Calculated properties

compound & space group & system & observed & functional & remark & result \\
\hline
RbCuO2 & Cmcm, orthorhombic & - & volume = 19.50 Å³/atom (diffraction) & TM & - & volume per atom 19.2 A^3/atom \\
Sr2MgAlIn2 & Cm, monoclinic & [010] axis strained uniaxially by +2.25% & - & DFT-PBEsol & without LO-TO splitting & highest-frequency Γ mode without LO–TO splitting 231 cm^-1 \\
Sb2SO6 & C2/c, monoclinic & (010) biaxial strain, ε = -2.25% & - & DFT-PBEsol & without LO-TO splitting & highest-frequency Γ mode without LO–TO splitting 1109 cm^-1 \\
Cu2CdSnSTe3 & Cm, monoclinic & - & - & hybrid DFT (HSE06) & - & computed band gap 0.78 eV \\
SrAuH3 & R3m, rhombohedral & cell parameters taken from BaAuH3 & - & hybrid DFT (HSE06) & - & computed band gap 1.98 eV \\
Nb2W3Ta4 & P-3m1, trigonal & - & - & DFT-PBEsol & - & minimum optical phonon frequency ω_min at the Γ point (imaginary modes negative) 93.17 cm^-1 \\
B5N4Sb & Imm2, orthorhombic & - & - & DFT (r2SCAN) & - & electronic density of states near the Fermi level (within about 0.2 eV) 0.163 states/eV per atom \\
VTe2 & R3m, rhombohedral & - & - & hybrid DFT (HSE06) & doubtful & computed band gap 0.26 eV \\
Cd4Hg2S3TeSe2 & Cm, monoclinic & - & - & PET-OMAD-S (machine-learned potential) & - & isotropic shear modulus μ (Hill approximation) 14.79 GPa; VRH-averaged elastic modulus E 40.50 GPa; highest zone-center phonon frequency of the computed cell 280.6 cm^-1; energy relative to the composition-weighted average of Cd4Hg2S3Te3 and Cd4Hg2S3Se3 in their Cm forms 7.769 meV/atom; Voigt-Reuss-Hill Poisson ratio ν_VRH 0.370; polycrystalline longitudinal sound velocity 3.393 km s⁻¹ \\
Pt5Ag & P4/mmm, tetragonal & - & - & LDA+SOC & - & electronic density of states near the Fermi level (within about 0.2 eV) 1.334 states/eV per atom \\
Mg2AlTaO6 & Fm-3m, cubic & - & - & HSEsol & - & computed Eg (direct) 3.042 eV \\
zinc-blende HgTe & - & under 2 GPa pressure & HgTe (F-43m) at ambient pressure: longitudinal speed of sound = 2.76 km/s (298 K); HgTe (sphalerite, F-43m) at ambient pressure: Debye temperature = 142 K (0 K) & DFT-PBEsol & - & polycrystalline longitudinal sound velocity 2.915 km s⁻¹; transverse sound velocity vt of the polycrystalline aggregate 1.278 km s⁻¹; Debye temperature from elastic constants 133.7 K \\